Calculated properties

## Cu$_4$AlTa [F-43m]
EAM (force field) results
bulk modulus K: 112 GPa

## RbHS [P2$_1$/m]
r²SCAN results
V/N: 26.6 A^3/atom

## Nb$_5$TaS$_6$ [P-31m]
GGA-PBEsol results
density of electronic states g(E) within roughly 0.4 eV on either side of the Fermi level: 0.595 states/eV per atom
highest phonon frequency at q = 0 for the cell used in the calculation: 396.5 cm⁻¹
excess enthalpy over a mechanical mixture of P63/mmc NbS and P63/mmc TaS: -2.194 meV/atom

## MnN [P-62m]
r²SCAN results
density of electronic states g(E) within roughly 0.2 eV on either side of the Fermi level: 0.651 states/eV per atom
spin polarization P close to the Fermi level: -19.29 %
largest atomic spin magnetic moment: 3.067 μ_B
lab value: MnN (theta-MnN, tetragonally distorted NaCl type, I4/mmm): ordered moment 3.3 μB (for Mn, 300 K, neutron powder diffraction)

## AlPdNb [I4mm]
GGA-PBEsol results
direction-averaged resistivity scaling figure of merit (ρ$_{0λ}$): 16.71 10⁻¹⁶ Ω m²
in-plane ρ$_0$ × λ (⊥ c): 13.89 10⁻¹⁶ Ω m²
c-axis resistivity scaling figure of merit (ρ$_{0λ}$): 28.16 10⁻¹⁶ Ω m²
Poisson's ratio (Voigt–Reuss–Hill average): 0.297
longitudinal sound velocity v$_l$ (polycrystalline): 5.989 km/s
v$_t$ (polycrystal): 3.218 km/s

## ZnAuPd [Cm], biaxially strained by -1.5% in the (001) plane
HSE results
density of electronic states g(E) within roughly 0.2 eV on either side of the Fermi level: 0.195 states/eV per atom
energy relative to the unstrained structure: 5.080 meV/atom
direction-averaged in-plane stress σ$_{ip}$ (positive for tension): -3.351 GPa

## Ba$_2$SSe [R-3m]
LDA results
calculated electronic band gap: 1.72 eV

## InKS [P2$_1$/m]
HSE results
calculated direct band gap: 1.842 eV

## SiO$_2$ [I-42d]
r²SCAN results
lattice constant a: 4.946 Å
c-axis length: 7.313 Å
density ρ: 2.230 g/cc
mean NN distance: 1.613 Å
avg. distance from Si to its 4 NNs: 1.613 Å
lab value: a = 5.07, c = 7.17 Å (β-cristobalite); SiO2 (hexagonal): density 2650 kg/m³, or 2.65 g/cm³ (298 K)

## AlPd$_2$Ba [Pmmn]
N12 results
ΔE$_f$: -0.63 eV/atom

## IrCr$_3$N [Pm-3m]
LDA results
density of electronic states g(E) within roughly 0.4 eV on either side of the Fermi level: 1.186 states/eV per atom

## ZnNiBa [P-6m2]
GGA-PBEsol results
bulk resistivity at room temperature: 24.5 micro-ohm cm